{"compound": "CsCl-type AgLi", "space_group": "Pm-3m", "method": "r2SCAN meta-GGA", "modulus of rigidity [GPa]": 13, "E-modulus [GPa]": 37}
{"compound": "ScNbNi6", "space_group": "Pmm2", "method": "r2SCAN meta-GGA", "magnetic moment per atom [Bohr magnetons per atom]": 0.00}
{"compound": "CeLi2P2", "space_group": "P-3m1", "method": "r2SCAN meta-GGA", "modulus of rigidity [GPa]": 37, "E-modulus [GPa]": 92}
{"compound": "InCuSeS", "space_group": "I212121", "method": "r2SCAN meta-GGA", "modulus of rigidity [GPa]": 25, "E-modulus [GPa]": 67}
{"compound": "In2Zn5Ba3O11", "space_group": "F-43m", "system": "neutral point defect Va_{Zn}", "method": "r2SCAN meta-GGA", "change in total supercell magnetisation on introducing a vacancy [μ_B]": 2}
{"compound": "Ti2Ge", "space_group": "P-62m", "system": "(11-21) slab", "method": "r2SCAN meta-GGA", "r²SCAN adsorption energy of F [eV]": -3.186}
{"compound": "CsCu3Te3", "space_group": "Pm-3n", "method": "HSE06 hybrid DFT", "calculated band-gap energy [eV]": 0.00}
{"compound": "MnZrSi", "space_group": "Pnma", "system": "(101) slab", "method": "r2SCAN meta-GGA", "remark": "on (101), next to Mn and Zr", "final-state energy for NH3 dissociation onto adjacent sites (r2SCAN) [eV]": -2.27}
{"compound": "Heusler InZrAu2", "space_group": "Fm-3m", "system": "(110) slab", "method": "r2SCAN meta-GGA", "electron work function [eV]": 4.57}
{"compound": "double perovskite WCa3O6", "method": "G0W0 with spin-orbit coupling", "calculated band-gap energy [eV]": 5.23, "experiment": "band gap = 3.6 eV (powder, diffuse reflectance)"}
{"compound": "UCrRbO6", "space_group": "P21/c", "method": "r²SCAN+U", "enthalpy of formation [eV/atom]": -2.69}
{"compound": "Ti2MoIr", "space_group": "Fm-3m", "system": "(311) surface", "method": "DFT-LDA", "surface energy per unit area [J/m2]": 3.04}